## LaPdSi (space group P-6m2)
vdW-DF-cx results
remark: doubtful: it relaxed to a cell whose proportions differ from the given one's by over 8%
volume per atom: 22 Å3/atom

## cubic Fe3V (space group Pm-3m), +1% [111] uniaxial strain
CHGNet 0.3.0 (machine-learned potential) results
volume per atom: 11 Å3/atom

## ScPt2Ni (space group Cmmm)
MS-B86bl results
volume per atom: 15 Å3/atom

## rhombohedral AlRh3Y2 (space group R-3m)
PET-OMat-S (machine-learned potential) results
lowest optical phonon frequency at Γ (imaginary shown as negative): 69.72 cm⁻¹

## monoclinic As2Se3, +2.25% (010) biaxial strain
rVV10 results
volume per atom: 28 Å3/atom
lab value: unstrained As2Se3 (P21/c): volume 25.62 Å³/atom (diffraction)

## cubic CuGaLaSc (space group F-43m)
PET-MAD-S 1.6 (machine-learned potential) results
ΔEf: -0.4 eV per atom

## triclinic Br5CaClLi2Mg (space group P1)
PBEsol results
incompressibility: 28 GPa

## LaSF (space group P63/mmc)
r2SCAN results
ε(0): 20

## rhombohedral Ge2InLiO6 (space group R3)
PBEsol results
remark: without LO-TO splitting
highest optical phonon frequency at Γ: 721 cm⁻¹

## monoclinic Ba3Cl2IP3Sr3 (space group Cm), (001)-plane biaxial strain: -3.6%, cell clamped out of plane
PET-OMat-S (machine-learned potential) results
lowest optical phonon frequency at Γ (imaginary shown as negative): 60.10 cm⁻¹

## triclinic CsGeS2Te (space group P1)
optB88-vdW results
ΔEf: -0.7 eV per atom

## SrZrO3 (space group Pnma), -1% biaxial strain in the (001) plane
r2SCAN results
remark: without LO-TO splitting
highest optical phonon frequency at Γ: 800 cm⁻¹

## tetragonal CaGa2Se4 (space group P-42m)
PBEsol+D3(BJ) results
remark: without LO-TO splitting
highest optical phonon frequency at Γ: 290 cm⁻¹

## monoclinic Hg2S3TeZn2 (space group Cm)
SevenNet-0 (machine-learned potential) results
incompressibility: 48 GPa

## monoclinic Hf4S5Te3 (space group Pm), uniaxially strained by +1.6% along [100], zero transverse strain
LDA results
density of states within about 0.4 eV of the Fermi energy: 0.168 states/eV per atom

## BaCd2CuO4 (space group Amm2)
r2SCAN results
average distance between Cd and its 4 nearest neighbours: 2.179 Å